Ge3O8Si [Immm], at 3 GPa | LDA | computed direct band gap: 2.148 eV
AlAs2In2P [I-4m2] | HSE06+D3(BJ) | computed direct band gap: 1.249 eV
HgPbSe2, freestanding sheet, +0.75% biaxial strain in its plane | LDA | computed direct band gap: 0.336 eV
tetragonal O3PbTi, +1.6% uniaxial strain along [001] | PW91 | computed direct band gap: 2.886 eV
LaO8Si2Ta [I-4m2] | HSE06@PBE | computed direct band gap: 5.032 eV
As2Mn2Sr [P-3m1] | BLYP (remark: doubtful: the gap is so narrow that the bands may be crossed or inverted) | computed direct band gap: 0.733 eV
Ge5HfN8 [Pm] | rSCAN | computed direct band gap: 2.030 eV
SSe7Sn8 [Pm] | LDA | computed direct band gap: 0.428 eV
CdIn2Mg2O8Si [Cm], -0.8% biaxial strain in the (001) plane | PBE | computed direct band gap: 1.436 eV
Se3Y2, freestanding sheet | PBE | computed direct band gap: 2.496 eV
Al2LaLuO6 [I-42m], at 6 GPa | HSE06@PBE | computed direct band gap: 5.601 eV
TlI [Fm-3m] | r2SCAN | computed direct band gap: 2.565 eV; vs lab value: TlI (Cmcm): band gap = 2.8 eV
MgNaSb [P4/nmm], -3.6% biaxial strain in the (001) plane, other dimensions held | PBE0@PBE | computed direct band gap: 2.377 eV
alpha-P2Zn3 | HSE06@PBE | computed direct band gap: 1.016 eV; vs lab value: band gap = 1.5 eV
C4PdPtRb4 [C2/m], +3% shear strain between [010] and [100] | HSE06@PBE | computed direct band gap: 2.187 eV
Ca2IN [R-3m], -3% uniaxial strain along [11-20] | HSE06@PBE | computed direct band gap: 3.398 eV
cubic BaO3Ti [Pm-3m], +0.8% biaxial strain in the (001) plane | HSE06 | computed direct band gap: 3.128 eV; vs lab value: unstrained BaO3Ti (Pm-3m): band gap = 3.41 eV (thermal gap from high-temperature equilibrium conductivity (above 600 C), conductivity minimum vs PO2)
K6NbSe16Ta [C2], +2% biaxial strain in the (001) plane, other dimensions held | PBE | computed direct band gap: 0.730 eV
thortveitite-type Ge2In2O7 [C2/m], at 10 GPa | PBEsol+D3(BJ) | computed direct band gap: 2.223 eV; vs lab value: Ge2In2O7 (C2/m) at ambient pressure: band gap = 4.43 eV
Ag2As2HgMgS6 [P1], +1.5% uniaxial strain along [100], other dimensions held | HSE06+D3(BJ) | computed direct band gap: 2.537 eV
BiO4Ta [I41/a] | r2SCAN | computed direct band gap: 3.997 eV; vs lab value: BiO4Ta (P-1): band gap = 3.06 eV (powder, UV-vis diffuse reflectance)
MoO3, freestanding sheet, -1.6% biaxial strain in its plane | HSE06 | computed direct band gap: 3.812 eV
GeO4Sn [Cmmm] | GW (G₀W₀@LDA) | computed direct band gap: 2.862 eV
Ga3InS4 [P3m1] | HSE06@PBE | computed direct band gap: 2.061 eV
O4SiTi [F-43m] | PBE | computed direct band gap: 4.229 eV
α-N4Si3, -2.4% biaxial strain in the (0001) plane | PBE | computed direct band gap: 5.155 eV; vs lab value: unstrained N4Si3 (P31c): optical gap = 5.6 eV (powder, diffuse reflectance edge)
CdCl2 [R-3m], +1.5% biaxial strain in the (0001) plane | HSE06@PBE | computed direct band gap: 4.733 eV; vs lab value: unstrained CdCl2 (R-3m): band gap = 6.4 eV (single crystal, near-normal-incidence reflectance)
B4N3P [Cm], -0.75% biaxial strain in the (001) plane | HSE06@PBE | computed direct band gap: 2.820 eV
cubic perovskite BaO3Zr, +2% uniaxial strain along [111] | LAK | computed direct band gap: 4.015 eV; vs lab value: unstrained BaO3Zr (cubic perovskite, Pm-3m): smallest direct gap = 4.89 eV (UV-visible transmittance)
LiNaNb2O6 [R3], at 12 GPa | HSE06@PBE | computed direct band gap: 5.334 eV
wurtzite ClCu [P63mc], -0.8% uniaxial strain along [1-100] | r2SCANh | computed direct band gap: 1.869 eV; vs lab value: unstrained ClCu (γ, F-43m): band gap = 3.39 eV
AlIn2P3 [P3m1], -0.8% uniaxial strain along [0001] | HSE06 | computed direct band gap: 1.960 eV